DFT results

* L12 AuCu3 in Pm-3m, at 16 GPa: PW91 cell volume per atom 12 Å³ per atom; vs experiment: AuCu3 (Pm-3m) at ambient pressure: volume 13.08 Å³/atom (diffraction)
* CdCuF4 in P4/mmm: WC (remark: not the ground state; doubtful: a missing or small moment may come from starting with too little spin, or none) calculated band gap 0.0 eV
* Na in Im-3m: PBE calculated density 1.031 g/cm3, ⟨dNN⟩ 3.637 angstrom, a-axis length 4.199 angstrom, avg. NN distance at the Na site (8 neighbors) 3.637 angstrom; vs experiment: density 970 kg/m³ (at STP), a = 4.291 Å (bcc, 293 K)
* FeBiSbTe4, sheet: PBEsol work function Φ 4.4 eV
* La2Co3 in Cmce, uniaxially strained by +1.6% along [001]: PBEsol longest center-to-vertex distance in the Co coordination polyhedron 2.419 angstrom, mean lateral strain ε_lat -0.703 %
* Pb2SeTe in P4/mmm, ordered P2/m structure with 67% unlike-atom pairs: PET-MAD-S 1.6 (machine-learned potential) total energy with respect to the R-3m-ordered phase 27.83 meV per atom
* Sr2SiCO6 in R32, +3% biaxial strain in the (0001) plane, other dimensions held: PET-OMat-S (machine-learned potential) (remark: without LO-TO splitting) highest Γ-point phonon frequency 1319 1/cm
* ZrTiSn2S8, sheet, both in-plane lattice constants changed by +1.5%: PBEsol E_vac − E_CBM 5.8 eV
* PdFe in P4/mmm, keeping the NiFe lattice: EAM (force field) softest optical mode frequency at q = 0 (negative if unstable) 219.3 1/cm
* hexagonal Ag2O in P-3m1: PBE calculated density 8.730 g/cm3, ⟨dNN⟩ 2.339 angstrom, a-axis length 3.195 angstrom, c 4.985 angstrom, avg. NN distance at the O site (6 neighbors) 2.339 angstrom; vs experiment: a = 3.072, c = 4.941 Å (CdI2 type, phase obtained at high temperature and pressure); Ag2O (cubic, Pn-3m): density 7.22 g/cm³ (298 K)
* rhombohedral LaCrO3, uniaxially strained by -0.75% along [0001]: PBEsol a-axis length 5.490 angstrom, c 13.02 angstrom, calculated density 7.003 g/cm3, ⟨dNN⟩ 2.042 angstrom, smallest first-neighbour distance of lanthanum 2.417 angstrom, longest center-to-vertex distance in the La coordination polyhedron 2.707 angstrom; vs experiment: unstrained LaCrO3 (Pnma): density 6.7 g/cm³; unstrained LaCrO3 (R-3c): a = 5.53, c = 13.354 Å (diffraction)
* Ti4Fe2In5 in P2/m: PBE cell volume per atom 18 Å³ per atom